First-principles data

* Y6As2Sb3Bi (C2/m), biaxially strained by -0.5% in the (001) plane: PET-OMAD-S (machine-learned potential) cell volume per atom 27.0 Å^3/atom
* Al2Cr3HfC2 (P3m1): TM cell volume per atom 12.1 Å^3/atom
* CuBa2LiO4 (P4/mmm): MACE-MPA-0 (machine-learned potential) cell volume per atom 15.9 Å^3/atom
* RhV3Hf2 (R-3m), biaxially strained by -0.5% in the (0001) plane: r2SCAN cell volume per atom 16.0 Å^3/atom
* Al2CdO4 (P2_1/m), biaxially strained by +2% in the (001) plane: PBEsol cell volume per atom 10.7 Å^3/atom
* AgNb2 (Fmmm): r2SCAN cell volume per atom 17.6 Å^3/atom
* In2Se (Pnnm): PBEsol cell volume per atom 27.4 Å^3/atom
* Ga2InSe3 (C2/m): r2SCAN+D3(BJ) cell volume per atom 26.3 Å^3/atom
* brownmillerite-type In2Sr2O5, uniaxial [010] strain of -1%: r2SCAN cell volume per atom 15.6 Å^3/atom [measured: unstrained In2Sr2O5 (Ima2): volume 15.46 Å³/atom (diffraction)]
* CuIn5Se6S2 (R3m): r2SCAN cell volume per atom 24.6 Å^3/atom
* BiZrEr (P4/nmm): HSE06 cell volume per atom 28.1 Å^3/atom
* wurtzite InAs (P6_3mc): HSE06 cell volume per atom 28.4 Å^3/atom [measured: InAs (F-43m): volume 27.79 Å³/atom (diffraction)]